Computed values

KLaGeSe4 in P2_1, #4
functional: r2SCAN+rVV10
density: 4.57 g/cm3
formation energy with respect to competing phases: -28 meV per atom
E_coh: 4.24 eV/atom

Ba2ThS6 in P4_2/nmc, #137
functional: HSE06
theoretical band-gap energy: 2.28 eV
observed: band gap 2.46 eV (optical measurement)